Calculated properties

Calculations on Ga₃Al₂NAs₄ (R3m) with LDA (remark: doubtful: it includes the strain energy of another functional's geometry) yield an enthalpy of formation of -0.30 eV per atom. With PBE+D3(BJ), we obtain for Sb₂S₃ (Pnma) (-0.75% [010] uniaxial strain) an a of 11.20 Å, a lattice parameter b of 3.817 Å, a lattice constant c of 10.96 Å, a density of 4.815 g cm⁻³, a ⟨d_NN⟩ of 2.542 Å and a minimum first-shell distance around S of 2.503 Å. As measured, Sb2S3 (Pnma) has a = 11.311, b = 3.839, c = 11.223 Å (diffraction, on the paper's own axes). As measured, unstrained Sb2S3 (orthorhombic, Pnma) has a density of 4.61 g/cm³ (single crystal, 293 K). Calculations on BeSnCTe (I2₁2₁2₁) (under 4.5 GPa pressure) with r²SCAN yield a computed E_gap of 0.00 eV. With PET-OMat-S (machine-learned potential), we obtain for Al₇N₂P₃As₂ (Imm2) a θ_D from elastic constants of 521.3 K. With revPBE, we obtain for Pt₂AgCu₃ (Pm) (using the Ni₂AgCu₃ cell parameters) a density of electronic states g(E) within roughly 0.2 eV on either side of the Fermi level of 0.302 states/eV per atom. Calculations on GeSiN₂ (R3m) (under biaxial strain of +2% in the (0001) plane) with PBE+D3(BJ) yield an a of 3.004 Å, a lattice constant c of 21.01 Å, a density of 3.906 g cm⁻³, a ⟨d_NN⟩ of 1.833 Å, a minimum first-shell distance around Ge of 2.032 Å and a longest Ge bond length in the first coordination shell of 2.032 Å. Calculations on AlBN₂ (P3m1) (under 8 GPa pressure) with GGA-PBEsol (remark: without LO-TO splitting) yield a highest-frequency Γ mode without LO–TO splitting of 1048 cm-1. Calculations on Li₃Bi (P6₃/mmc) (uniaxially strained by +2.4% along [11-20], zero transverse strain) with vdW-DF-C09 yield a minimum optical phonon frequency ω_min at the Γ point (imaginary modes negative) of 35.59 cm-1. Calculations on Se (Pm-3m) with PBE+D2 yield a density of electronic states g(E) within roughly 0.2 eV on either side of the Fermi level of 0.483 states/eV per atom and an average electron speed at the Fermi level of 16.28 10⁵ m/s. With MACE-MPA-0+D3(BJ) (machine-learned potential), we obtain for LuNbO₄ (P2/c) (under biaxial strain of +1.5% in the (001) plane) a mean atomic volume of 12.0 Å³ per atom. Calculations on SnNbGe2 (P-4m2) with MACE-MPA-0 (machine-learned potential) yield a B_0 of 58 GPa. Calculations on antiperovskite Co₄N with GGA-PBE yield a density of electronic states g(E) within roughly 0.2 eV on either side of the Fermi level of 1.286 states/eV per atom, a degree of spin polarisation around E_F of -81.23 % and a largest local magnetic moment (spin contribution) of 1.879 μB. In experiments on Co4N (Pm-3m), the ordered moment is 1.43 μB (film, for Co, 300 K, XMCD). With GGA-PBE, we obtain for MnAs (P6₃/mmc) a magnetization M of 1.25 μ_B/atom. In the lab, it shows a saturation moment per atom of 1.7 μB (NiAs type). Calculations on ZrCu (Pm-3m) with PET-OMat-S (machine-learned potential) (remark: without LO-TO splitting) yield a highest-frequency Γ mode without LO–TO splitting of 156 cm-1. Calculations on ScIn₃N₄ (Cm) (using the In₃GaN₄ cell parameters) with mBJ yield a computed E_gap of 1.99 eV. With r2SCAN+rVV10, we obtain for SiGe (Imm2) a Hill shear modulus of 63.12 GPa, a Young's modulus (Voigt–Reuss–Hill average) of 152.3 GPa, a Poisson's ratio (Voigt–Reuss–Hill average) of 0.207, a Vickers hardness predicted by an empirical model of 9.531 GPa and a polycrystalline longitudinal sound velocity of 6.577 km/s.